Simulation summary

According to DFT (r2SCAN), Bi_Te in orthorhombic AlNaSTe (Pmm2) (1 in 8) has a ΔE_sub of 1.37 eV. At the DFT (r2SCAN) level, La_Ba in tetragonal BaPtSi3 (barium platinum silicide) (I4mm) (1 in 5) shows a lattice constant a of 4.415 Å, a unit cell dimension c of 9.963 Å, a mean dopant–neighbour distance over the 17 closest atoms of 3.333 Å and a ΔV_atom/V_atom of -1.532 %. At the PBE+D3(BJ) level, monoclinic CrNbS4 (chromium niobium sulfide) (Cm) shows an E_form of -0.96 eV atom⁻¹. At the DFT (PBEsol) level, the (10-10) surface of L11 NiCu (R-3m) (5.7 Å film) shows an E_vac − EF of 4.90 eV. According to DFT-LDA, a two-dimensional (2D) nanosheet of rhombohedral GaTe (gallium telluride) (R3m) (3 layers) has a cleavage energy Ecl of 0.17 J m⁻². When the (001) surface of MgO (Fm-3m) is measured, the surface energy is 1.2 J/m² ((001) face, extrapolated to 0 K). At the MACE-MPA-0 (machine-learned potential) level, the (001) surface of MgO (Fm-3m) (8.4 Å film) shows an E_surf of 0.74 J m⁻². At the PBE+D3(BJ) level, P substituting for Se (site 5 of 7) in W2Mo2SSe7 (Pm) (1 in 14) shows a calculated width of the largest electronic gap close to EF of 0.432 eV and a calculated energy gap between occupied and unoccupied states of 0.000 eV. According to DFT-LDA, orthorhombic TaMo intermetallic (Cmmm) has a density of states within about 0.2 eV of the Fermi energy of 0.645 states/eV per atom and a Fermi-surface average of vF of 7.199 10⁵ m/s. According to MS2, a two-dimensional (2D) nanosheet of BaSrHf2Se12 (barium strontium hafnium selenide) has a calculated Eg of 0.00 eV. At the DFT (PBE) level, the Nowotny–Juza ZnLiN (110) surface (5.2 Å film) shows an electron affinity χ of 3.44 eV. According to MACE-MPA-0 (machine-learned potential), TiMoCo (Ima2) has an E_form of -0.18 eV atom⁻¹. According to DFT (PBEsol), Ga_Fe (site 1 of 2) in orthorhombic Fe3NiO4 (iron nickel oxide) (Pmmm) (under +1% of biaxial strain in the (001) plane ({110} on the underlying cubic axes), 8.33% Ga) has a total magnetization of the cell of 47.92 μ_B and a maximum site-projected spin moment of 3.641 μ_B. According to DFT (PBE), cubic Ge3As4 (P-43m) has a lattice constant a of 5.524 Å, a D_calc of 5.100 g/cm³, a ⟨dNN⟩ of 2.508 Å and a Ge–neighbour distance averaged over the 4 closest atoms of 2.508 Å. According to DFT (PBE), triclinic SnSiGe2O8 (P-1) has an average volume per atom of 9.3 Å³/atom. According to DFT (PBEsol), Ti substituting for Ta in K3TaO8 (I-42m) (1 in 4) has a calculated width of the largest electronic gap close to EF of 2.762 eV and a calculated energy gap between occupied and unoccupied states of 0.095 eV. According to DFT (PBEsol), a (001)-cut slab of PaC2 (protactinium carbide) (about 9 Å thick, with Si for the outermost C) has a ⟨dNN⟩ of 1.922 Å, a thickness d from the bottommost to the topmost atom of 8.996 Å and a nearest-neighbour separation between a substitutional atom and the host film of 1.883 Å. According to DFT (PBEsol), tetragonal Au (I4/mmm) (under +1.6% of biaxial strain in the (001) plane) has a lattice constant a of 2.931 Å and a unit cell dimension c of 3.960 Å. At the DFT (PBEsol) level, Al2CS (R3m) (remark: without LO-TO splitting) shows a highest optical phonon frequency at Γ of 593 cm⁻¹. At the DFT (r2SCAN) level, tetragonal Na2KAsO4 (I-42m) shows a lattice constant a of 5.728 Å and a unit cell dimension c of 7.247 Å. According to DFT (PBE), the (11-20) surface plane of trigonal CuInTe2 (copper indium telluride) (P3m1) (6.6 Å film) has an E_surf of 0.22 J m⁻². According to PBE+D3(BJ), triclinic GeSiSO3 (P1) (remark: doubtful: it includes the strain energy of another functional's geometry) has an E_form of -1.70 eV atom⁻¹. At the revPBE level, the (11-20) surface plane of rhombohedral TaNbMo3 intermetallic (R3m) (9.1 Å film) shows an E_vac − EF of 4.00 eV. In the lab, HfSi2 (Cmcm) shows a work function of 4.51 eV (298 K). According to DFT (PBE), the (001) surface of C49 HfSi2 (Cmcm) (7.3 Å film) has an E_vac − EF of 4.08 eV. At the DFT-LDA level, P_Se⁰ in tetragonal Mg4P2Se (P4/mmm) (28-atom cell) shows a mean outward displacement of first-shell atoms from the defect site of -0.082 Å and a maximum host-atom displacement of 0.095 Å. At the DFT-LDA level, the rocksalt ZrC (110) surface (Fm-3m) (9.9 Å film) shows a density of states within about 0.2 eV of the Fermi energy of 0.347 states/eV per atom. Experimentally, FeTe (P4/nmm) has a work function of 4.43 eV (film, 10 layers, (001) face, UPS). At the optB88-vdW level, a sheet of tetragonal FeTe (P4/nmm) (4 layers) shows an E_vac − EF of 4.38 eV. According to DFT (PBE), V_Sr⁰ in cubic TiSrO3 (35-atom cell) (remark: doubtful) has a total magnetization of the cell of 1.993 μ_B. According to DFT (PBE), V_Zn⁰ in chalcopyrite-type ZnGeP2 (32-atom cell) has a mean outward displacement of first-shell atoms from the defect site of -0.157 Å and a maximum host-atom displacement of 0.165 Å. At the RPBE level, orthorhombic ordered Sn0.5Si0.5O2 (Pmn2_1) (remark: doubtful: it includes the strain energy of another functional's geometry) shows an E_form of -1.76 eV atom⁻¹. When TaNaO3 (Pnma) is measured, the band gap is 4.0 eV (orthorhombic perovskite). According to DFT (r2SCAN), orthorhombic TaNaO3 (Pnma) has a calculated Eg^dir of 3.166 eV. At the DFT (PBE) level, V_P⁰ (5-fold site) in orthorhombic WP2 (tungsten phosphide) (Cmc2_1) (36-atom cell, W-rich) (remark: doubtful: it includes the strain energy of another functional's geometry) shows a formation energy E_f of 2.52 eV. According to HSE06@PBE, a two-dimensional (2D) nanosheet of monoclinic SnGeBr2I2 (P2/m) (2 layers) has a calculated Eg^dir of 2.620 eV.